U4Te3O4 (I4/mmm): calculated and measured properties

### Lattice constant a
| source | value | notes |
|---|---|---|
| lab | 4.01 Å | single crystal, single-crystal X-ray diffraction |
| DFT-PBEsol | 3.927 Å | calculated |

### Lattice constant c
| source | value | notes |
|---|---|---|
| lab | 27.54 Å | single crystal, single-crystal X-ray diffraction |
| DFT-PBEsol | 26.94 Å | calculated |